CaIrGaZn (No. 160) by optB88-vdW => computed band-gap energy 0.00 eV
NbPS (Immm) by PBEsol+DMFT => computed band-gap energy 0.00 eV; vs lab value: band gap 0 eV (a metal, no gap)
τ-MnAl, -1.6% biaxial strain parallel to (110) by HSE03 => computed band-gap energy 0.00 eV
ordered Sn0.8Ge0.2S (No. 79) by HSE06 hybrid DFT => computed band-gap energy 0.66 eV
ordered CdGe0.5Si0.5AsP (No. 5) by PBE0 => computed band-gap energy 2.19 eV
Zr2Co2Ag (No. 71), -1.5% biaxial strain parallel to (001) by AM05 => computed band-gap energy 0.00 eV
Hg2Ga2O5 (No. 160) by SCAN => computed band-gap energy 0.00 eV
KMgAsCl6 (P312) by B3PW91 => computed band-gap energy 4.91 eV